Computed values

FeSO₄ (Pnma), gallium substitutional on iron, 1 out of 8 | HSE06 hybrid DFT (remark: doubtful) | calculated widest band gap in the vicinity of the Fermi level: 2.524 eV
Rb2MgHF3 (Immm), (100) surface, 10.1 Å film | DFT-LDA | calculated bandgap energy: 3.74 eV
B₃P₂Sb (Imm2), gallium substitutional on boron (next to 3 P and 1 Sb), 1 out of 27 | DFT (PBEsol) | calculated widest band gap in the vicinity of the Fermi level: 0.468 eV | calculated E_LUMO − E_HOMO: 0.468 eV
LuNi (Pnma), (010)-oriented surface, 4.0 Å thin film | PBEsol+DMFT | maximum long-time d-shell magnetic moment in the paramagnetic phase: 0.026 Bohr magnetons | max. instantaneous d moment: 0.975 Bohr magnetons
MgZnGeO₄ (Imma) | evGW0@r2SCAN | calculated bandgap energy: 4.79 eV
CsCuSe (Cmcm) | PET-MAD-S 1.6 (machine-learned potential) | isotropic shear modulus μ (Hill approximation): 6.77 GPa | Young's modulus (Voigt–Reuss–Hill average): 17.64 GPa | Poisson's ratio (Voigt–Reuss–Hill average): 0.302 | longitudinal sound speed in the polycrystalline material: 2.402 km/s | isotropic aggregate VS: 1.279 km/s | θD^el: 127.9 K
AgCNS (Pnnm), Sb substituting for S, 1 in 16 | DD-PBE0 | calculated widest band gap in the vicinity of the Fermi level: 2.019 eV | calculated E_LUMO − E_HOMO: 1.888 eV | total spin magnetic moment of the cell: 1 Bohr magnetons | maximum atom-resolved spin moment: 0.137 Bohr magnetons; vs observed: AgCNS (C2/c): band gap 3.4 eV (powder, nanostructure, diffuse reflectance)
TiNb2Al2 (P4/mbm), Mn substituting for Ti, 1 in 6 | SevenNet-l3i5 (machine-learned potential) | substitution energy: 0.91 eV